First-principles data

compound, symmetry, theory, result, experimental value
FeNi, C2/m, DFT (r2SCAN), magnetic moment per atom 1.77 μB per atom, "Fe0.5Ni0.5 (alloy, Fm-3m): saturation moment per atom = 1.69 μB (experimental value quoted from Swartzendruber et al.)"
C7H8AuBrN2, P-1, r²SCAN+rVV10, energy offset between the first and second valence bands 0.05 eV, -
LaIrPdSn2, P21/m, DFT (r2SCAN), Pd 4d PDOS per atom integrated over occupied states 9.3; occupied Pd 4d band center relative to the Fermi level -3.23 eV; Sn 5s PDOS per atom integrated over occupied states 1.3; occupied Sn 5s band center relative to the Fermi level -7.80 eV; Sn 5p PDOS per atom integrated over occupied states 2.7; occupied Sn 5p band center relative to the Fermi level -3.06 eV, -
epsilon-Cu15Si4, -, DFT (r2SCAN), Cu–Si nearest-neighbor distance 2.41 angstrom; NN Cu–Cu separation 2.46 angstrom, -
PZT 75/25, Pm, GW (G0W0@r²SCAN), calculated band gap 4.27 eV, -
Hg2O2HBr, Cmmm, DFT (r2SCAN), V/N 19.4 Å³/atom, -
YScCuGa, F-43m, DFT (r2SCAN), reflectance dip wavelength 480 nm; dip reflectivity R_dip 40 %, -
Sc3Se4, R-3m, r²SCAN+rVV10, shear modulus G 21.4 GPa; elastic modulus 54.9 GPa; Poisson's ratio σ 0.28; density 4.62 g/cm³; bulk modulus of elasticity 39.2 GPa; universal elastic anisotropy (AU) 3.0, -